First-principles data

At the PET-OMAD-S (machine-learned potential) level, cubic ZrC (+1.5% biaxial strain in the (001) plane) (remark: without LO-TO splitting) shows a top zone-centre optical mode of 432 1/cm. Experimentally, unstrained ZrC (Fm-3m) has a zone-centre TO phonon of 13 THz (zone-centre optical mode, TO and LO not distinguished). According to DFT (PBEsol), zinc-blende GaSb [F-43m] (remark: without LO-TO splitting) has a top zone-centre optical mode of 220 1/cm. As measured, it has a highest zone-centre phonon of 225.6 cm⁻¹ (zinc blende, Raman scattering).